revPBE run on WC-type TaN, uniaxial strain ε = +0.8% along [1-100] finished: V/N = 11.1 A^3/atom; vs lab value: unstrained TaN (P-6m2): volume 10.78 Å³/atom (diffraction)
MACE-MPA-0 (machine-learned potential) run on ordered WGe0.25Si1.75 (Amm2), under an applied pressure of 8 GPa finished: V/N = 13.4 A^3/atom
AM05 run on Sr2ZrHfO6 (Amm2), at 6 GPa finished: V/N = 13.5 A^3/atom
PBE+U run on BaAgMnF6 (Cc) finished: V/N = 18.0 A^3/atom